DFT results

At the PBEsol+U level, TiO2 (space group P42/nmc) (at 4 GPa) shows a cell volume per atom of 10 Å³ per atom. Measurements on TiO2 (P42/mnm) at ambient pressure find a volume of 10.40 Å³/atom (diffraction). According to RPBE+D3, GaBP2 (space group P-4m2) (constrained to the AlBP2 lattice) has a lowest zone-center optical phonon frequency (negative if imaginary) of 167.8 cm⁻¹. According to r²SCAN, CaPd2As2 (space group I4/mmm) (-4.5% biaxial strain in the (001) plane, other dimensions held) (remark: without LO-TO splitting) has a highest optical phonon frequency at Γ of 298 cm⁻¹. According to HSE, TiCaO2S (space group P3m1) has a calculated VBM–CBM gap of 2.4 eV.